Within r2SCAN, TiPt6Pd (P4/mmm) (+2% biaxial strain in the (001) plane) (remark: doubtful) is found to have a strain-induced change in total energy of 9.838 meV/atom. Within PBEsol, AuBC4N4 (P-43m) is found to have a relative permittivity εr (electronic contribution, averaged over directions) of 3.067, a direction-averaged n(0) of 1.751 and a birefringence n∥ − n⊥ relative to the optic axis of 0.000. Within HSE06, ordered BaS0.5Te0.5 (P4/mmm) is found to have a theoretical lowest direct bandgap of 2.530 eV and a ΔE relative to R-3m of 58.42 meV/atom. Within HSE06+D3(BJ), selenium (C2/m) is found to have an average volume per atom of 26.9 Å^3/atom. Measurements on Se (P21/c) find a volume of 30.13 Å³/atom (diffraction). ScGaAl2N4 (P3m1) (-0.5% uniaxial strain along [0001]) was studied in HSE06, where its theoretical lowest direct bandgap equals 4.327 eV. Within PBEsol, VTi2SiC4 (P3m1) is found to have an average volume per atom of 11.8 Å^3/atom. MgLa2SnO6 (R-3) (+2.4% uniaxial strain along [0001]) was studied in PET-OMAD-S+D3(BJ) (machine-learned potential) (remark: without LO-TO splitting), where its highest-frequency Γ mode without LO–TO splitting equals 633 cm^-1. In the lab, unstrained MgLa2SnO6 (P21/c) shows a highest zone-centre phonon of 668.6 cm⁻¹ (powder, Raman). Within r2SCAN, Cs2SnCl2I2 (I4/mmm) (+0.8% biaxial strain in the (100) plane) (remark: without LO-TO splitting) is found to have a highest-frequency Γ mode without LO–TO splitting of 112 cm^-1.